neptunium bromide NpBr₃ (P6₃/m) by DFT (PBEsol) → volume 28.6 Å³ per atom [observed: volume 29.73 Å³/atom (diffraction)]
As1 Cs2 Sb1 Sr2 (P4mm) by PBEsol+D3(BJ)+U+SOC → mean electron mass 0.21 electron masses
barium tin oxide BaSnO₃ (R-3) by AM05 → bulk modulus 95 GPa [observed: BaSnO3 (cubic perovskite, Pm-3m): bulk modulus 178 GPa (powder, high-pressure x-ray diffraction)]
PdCuZn4 (C2/m) by DFT (PBEsol) (remark: without LO-TO splitting) → top optical phonon 213 cm⁻¹
Ti2TaAl3 (Cmmm), -2.4% uniaxial strain along [100] by r2SCAN meta-GGA → lattice constant a 3.891 Å, lattice constant b 12.06 Å, lattice constant c 4.104 Å, density 6.164 g/cm³, mean distance to the nearest neighbour 2.792 Å, shortest distance from Ta to its first shell of neighbours 2.793 Å
Cr-Ir compound Cr₂Ir (Fd-3m), (001) biaxial strain, ε∥ = +1%, ε⊥ = 0 by r2SCAN meta-GGA → density of states within about 0.2 eV of the Fermi level 0.698 states/eV per atom, energy relative to the unstrained cell 5.138 meV/atom, mean in-plane stress, positive in tension 6.644 GPa
β-PbO, uniaxially strained by -1% along [010] by AK13 → median energy of the optical transitions 6.036 eV
Bi3 S2 Sb1 Te4 (R3m), under biaxial strain of -1.2% in the (0001) plane by r2SCAN+D3(BJ) → theoretical smallest direct gap 0.933 eV
TaMo3O8 (R-3) by MS0 (remark: doubtful: it includes the strain energy of another functional's geometry) → energy of formation -2.04 eV per atom
Nb3 Si2 Sn2 Ti1 (P-3m1), P-3m1-type order, 5% pairs of dissimilar atoms by HSE06 hybrid DFT → density of states within about 0.4 eV of the Fermi level 0.397 states/eV per atom
Cr-Ru compound CrRu₃ (Pm-3m), uniaxially strained by +1.6% along [001] by DFT (PBEsol) → density of states within about 0.2 eV of the Fermi level 1.068 states/eV per atom, mean Fermi velocity 4.367 10⁵ m/s, energy relative to the unstrained cell 3.309 meV/atom, uniaxial stress, positive in tension 4.759 GPa
barium cadmium antimonide Ba₂CdSb₂ (Cmc2₁) by SevenNet-l3i5 (machine-learned potential) → energy of formation -0.89 eV per atom